DFT results

We ran vdW-DF3-opt2 on rock-salt LaTe in Fm-3m and found that its lattice constant a is 6.434 Å. When it is measured, a = 6.41 Å (rock-salt).
We ran r²SCAN, corrected for spin-orbit coupling on zero-dimensional perovskite Cs₄PbBr₆ in R-3c and found that its energy of formation is -1.78 eV/atom.
When BaMn₂Sb₂ in I4/mmm is calculated with r²SCANh, the computed band gap is 1.01 eV. Measurements on it find a band gap of 0.41 eV (tetragonal ThCr2Si2-type, four-probe electrical resistivity).
We ran r²SCAN-L on ZnAs in Pbca and found that its volume is 19.6 Å³/atom. Measurements on it find a volume of 19.49 Å³/atom (300 K, diffraction).
When Er₃Al₅O₁₂ in Ia-3d is calculated with LAK, the energy of formation is -3.58 eV/atom.
When PdCrO2 in R-3m is calculated with BLYP, the energy of formation is -1.51 eV/atom.
When chalcopyrite MgSiP2 in I-42d is calculated with r²SCANh, the volume is 20.8 Å³/atom. Measurements on it find a volume of 20.65 Å³/atom (diffraction).
We ran rev-vdW-DF2 on stibnite-type Bi₂S₃ and found that its lattice constant a is 11.301 Å, its lattice constant b is 4.006 Å and its lattice constant c is 11.071 Å. When it is measured, a = 11.316, b = 3.971, c = 11.178 Å (diffraction, on the paper's own axes).
We ran optB88-vdW on Cr₃C₂ in Pnma and found that its bulk modulus is 320 GPa. In the lab, it shows a bulk modulus of 319 GPa (polycrystal, ultrasonic interferometry).
When CsTmZnTe₃ in Cmcm is calculated with r²SCAN+D4, the energy of formation is -1.28 eV/atom.
We ran PBE0 on ThOTe in P4/nmm (remark: it relaxed far from the starting structure) and found that its computed band gap is 2.05 eV. Experimentally, it has an optical gap of 1.45 eV (at an unstated temperature, by optical absorption, on a single crystal).
We ran RPBE on CaCu5-type LaNi5 in P6/mmm and found that its isotropic shear modulus is 54.8 GPa, its isotropic Young's modulus is 143 GPa, its isotropic Poisson's ratio is 0.306, its elastic constant C11 is 185 GPa, its elastic constant C12 is 95.9 GPa and its elastic constant C13 is 77.1 GPa. Experiment gives it a shear modulus of 55.5 GPa (single crystal), a Young's modulus of 162.8 GPa (0 K, resonant ultrasound), a Poisson's ratio of 0.31 (ultrasound), a C11 of 190 GPa (hexagonal), a C12 of 96.9 GPa (hexagonal) and a C13 of 84.8 GPa (hexagonal).
When orthorhombic NaBF₄ is calculated with revPBE+D3, the volume is 12.7 Å³/atom. In the lab, NaBF4 (Cmcm) shows a volume of 12.11 Å³/atom (diffraction).
When alpha-P₄S₃ in Pnma is calculated with B3LYP (remark: it relaxed far from the starting structure), the energy of formation is -0.21 eV/atom. As measured, it has a formation enthalpy of -53.5 kcal/mol (298 K).
When full-Heusler Ni₂HfSn is calculated with r²SCAN+rVV10, the volume is 14.9 Å³/atom. As measured, it has a volume of 15.19 Å³/atom (diffraction).
We ran DFT-PBE on cubic Co₃O₄ and found that its lattice constant a is 8.102 Å. Measurements on Co3O4 (Fd-3m) find a = 8.07 Å (powder XRD).
When rock-salt AgCl in Fm-3m is calculated with BEEF-vdW, the isotropic shear modulus is 7.23 GPa, the isotropic Young's modulus is 20.3 GPa, the isotropic Poisson's ratio is 0.403, the elastic constant C11 is 46.5 GPa, the elastic constant C12 is 28.9 GPa and the elastic constant C13 is 28.9 GPa. Experiment gives it a shear modulus of 8.03 GPa (isotropic average of measured elastic constants), a Young's modulus of 20 GPa, a Poisson's ratio of 0.41 (cerargyrite), a C11 of 60.1 GPa (NaCl type, single crystal, 298 K) and a C12 of 36.2 GPa (NaCl type, single crystal, 298 K).
When H₄B₂O₄ in P2₁/c is calculated with B3LYP (remark: it relaxed far from the starting structure), the lattice constant a is 14.751 Å, the lattice constant b is 7.714 Å, the lattice constant c is 13.317 Å and the cell angle β is 148.63 degrees.
When tetragonal BiOBr in P4/nmm is calculated with BLYP (remark: it relaxed far from the starting structure; without LO-TO splitting), the top optical phonon is 463 cm-1.
We ran DFT-PBE on Td-WTe₂ (remark: without LO-TO splitting) and found that its top optical phonon is 234 cm-1.
We ran optB88-vdW on Ni31Si12 in P321 and found that its energy of formation is -0.42 eV/atom. As measured, it has a formation enthalpy of -1850 kJ/mol.
We ran DFT-r2SCAN on MnBr₂ in P-3m1 and found that its cohesive energy is 3.20 eV per atom. As measured, it has a cohesive energy of 3.09 eV per atom (heats of formation).
When Tl₂TeBr₆ in P4/mnc is calculated with RPBE (remark: it relaxed far from the starting structure), the lattice constant a is 8.248 Å and the lattice constant c is 11.547 Å. Experiment gives it a = 7.468, c = 10.682 Å (diffraction).
We ran DFT-PBE on cubic Laves phase YIr₂ and found that its volume is 18.1 Å³/atom. In experiments on YIr2 (Fd-3m), the volume is 17.58 Å³/atom (diffraction).
When corundum-type Ti₂O₃ is calculated with DFT (LDA), the isotropic shear modulus is 92.4 GPa, the isotropic Young's modulus is 247 GPa, the isotropic Poisson's ratio is 0.336, the elastic constant C11 is 376 GPa, the elastic constant C12 is 201 GPa and the elastic constant C13 is 188 GPa. As measured, Ti2O3 (R-3c) has a shear modulus of 93.92 GPa (α-Al2O3 type, 300 K, Hill average of single-crystal constants, ultrasonic pulse) and a Poisson's ratio of 0.302 (α-Al2O3 type, 296 K, Hill average of single-crystal constants, ultrasonic pulse).
We ran vdW-DF-cx on TeCl₄ in C2/c and found that its lattice constant a is 17.089 Å, its lattice constant b is 10.636 Å, its lattice constant c is 15.232 Å and its cell angle β is 116.65 degrees.
When double perovskite Ba2MgWO6 in Fm-3m is calculated with revPBE (remark: without LO-TO splitting), the top optical phonon is 765 cm-1. Experiment gives it a highest zone-centre phonon of 812 cm⁻¹ (powder, Raman).
We ran DFT-PBEsol on rock-salt YbS (remark: without LO-TO splitting) and found that its top optical phonon is 241 cm-1. Experiment gives YbS (Fm-3m) a zone-centre TO phonon of 203 cm⁻¹ (77 K, IR).
We ran optB86b-vdW on rock-salt PbSe in Fm-3m and found that its lattice constant a is 6.154 Å. Experimentally, it has a = 6.124 Å.
When AlSb is calculated with vdW-DF-cx, the lattice constant a is 6.171 Å. As measured, it has a = 6.13 Å (single crystal, 300 K).
We ran PBEsol, at 300 K with vibrations, on the crystal relaxed again in that on wolframite-type MnWO₄ and found that its volume is 11.2 Å³/atom. Experimentally, it has a volume of 11.53 Å³/atom (diffraction).
When lorándite TlAsS₂ is calculated with vdW-DF2, the volume is 30.7 Å³/atom. When TlAsS2 (P21/c) is measured, the volume is 25.73 Å³/atom (diffraction).